Q: What does DFT-PBEsol give for In7 Pt4 Rh2 Sn1 in Pm (-0.8% uniaxial strain along [100])?
A: The calculated band gap is 0.0 eV.

Q: What does DFT (LDA) give for Pt1 S6 Ti1 Zr1 in P3m1 (at 1 GPa) (remark: doubtful: the gap is so narrow that the bands may be crossed or inverted)?
A: The calculated band gap is 0.0 eV.

Task: estimate the DFT-PBEsol result for Se2 Sn2 Te3 Zn3 in C2/m.
Answer: calculated band gap 0.0 eV

Q: What does GW (G0W0 from HSE06) give for BaPb2O3 in C2/c (at 2 GPa)?
A: The calculated band gap is 2.8 eV.

Q: What does r2SCAN+D4 give for Al2 As1 N1 in R-3m?
A: The calculated band gap is 0.0 eV.

Q: What does DD-r2SCANH give for Br3 I3 Rb2 Zr1 in R-3m (at 3 GPa)?
A: The calculated band gap is 3.2 eV.

Q: What does DFT-HSE06 give for Cd4 Mn6 S3 Se6 Te1 in Pm (spins alternating (010) planes)?
A: The calculated band gap is 1.7 eV.

Task: estimate the MS0 result for Ga2 Pt1 Si1 Sr1 in I4mm (at 10 GPa).
Answer: calculated band gap 0.0 eV

Q: What does DFT-HSE06 give for Al1 As1 P1 Tl1 in I4_1md (on the lattice of ScAlPAs)?
A: The calculated band gap is 0.0 eV.

Task: estimate the MS1 result for In1 Mg2 Mo1 O6 in R3 (+1% biaxial strain in the (0001) plane).
Answer: calculated band gap 0.0 eV

Q: What does DFT-HSE06 give for Ge2 Si7 Sn5 in R3m (at 1 GPa)?
A: The calculated band gap is 0.4 eV.

Task: estimate the DFT-r2SCAN result for Li1 Na1 S1 Se3 V2 in C2/m (+1.5% biaxial strain in the (001) plane).
Answer: calculated band gap 0.3 eV

Task: estimate the DFT-r2SCAN result for CaSrV2O6 in I-42m (at 4 GPa).
Answer: calculated band gap 0.0 eV

Q: What does DFT-HSE06 give for Au6 Ti1 Y1 in P1 (P1 order with 67% unlike pairs)?
A: The calculated band gap is 0.0 eV.

Q: What does DFT-HSE06 give for Cd6 Se5 Te3 Zn2 in P3m1?
A: The calculated band gap is 0.9 eV.

Task: estimate the GW (G0W0 from r2SCAN) result for Pb5 Se4 Te1 in P-3m1.
Answer: calculated band gap 1.2 eV

Q: What does DFT-HSE06 give for S1 Te3 Ti1 V1 in P3m1?
A: The calculated band gap is 0.0 eV.

Task: estimate the LAK result for Ca1 Co1 Ge1 in P4/nmm (at 6 GPa).
Answer: calculated band gap 0.0 eV

Q: What does DD-RSH-CAM give for B2 S4 Sr1 in R-3?
A: The calculated band gap is 4.7 eV.

Task: estimate the r2SCAN-L result for Ru2RhNi2Ga5 in R-3m.
Answer: calculated band gap 0.0 eV

Q: What does HSE06+D3(BJ) give for S8 Sn1 V1 W2 in Imm2 (-2.25% biaxial strain in the (010) plane, other dimensions held)?
A: The calculated band gap is 0.0 eV.

Task: estimate the DFT-PBEsol result for Ti3MnPt12 in Im-3m.
Answer: calculated band gap 0.0 eV

Task: estimate the DFT-HSE06 result for As1 In6 N4 P1 in P3m1 (+1% biaxial strain in the (0001) plane).
Answer: calculated band gap 0.0 eV

Task: estimate the PBEsol+DMFT result for Cr1 Fe5 Pt1 in R3m.
Answer: calculated band gap 0.0 eV

Task: estimate the HSE06+D3(BJ) result for P (phosphorus) in I4/mmm.
Answer: calculated band gap 0.0 eV
In the lab, P (orthorhombic black phosphorus (A17), Cmce) shows a band gap of 0.35 eV.

Task: estimate the DFT-PBEsol result for Fr2 Li1 Na1 Se2 in P-4m2 (-3% uniaxial strain along [100]).
Answer: calculated band gap 1.8 eV

Q: What does evGW0@r2SCAN give for Bi2 Sb4 Se1 Te8 in Cm (+2.4% biaxial strain in the (001) plane)?
A: The calculated band gap is 0.4 eV.

Task: estimate the TASK result for Cs1 Hg1 N3 O6 in R3 (-4.5% biaxial strain in the (0001) plane, other dimensions held).
Answer: calculated band gap 1.9 eV

Task: estimate the DFT-PBEsol result for Nb5Si3 (pentaniobium trisilicide) in I4/mcm (-1.5% uniaxial strain along [100]).
Answer: calculated band gap 0.0 eV
Measurements on unstrained Nb5Si3 (I4/mcm) find a band gap of 0 eV (metallic, no gap).

Task: estimate the r2SCAN+D3(BJ) result for CH3N3O2Se in P-1.
Answer: calculated band gap 3.8 eV

Task: estimate the HSE06+D3 result for C8H4As2 in P21/c.
Answer: calculated band gap 2.3 eV

Task: estimate the DFT-HSE06 result for Ga4 Se5 Te1 in C2 (on the lattice of Sc4TeSe5).
Answer: calculated band gap 0.0 eV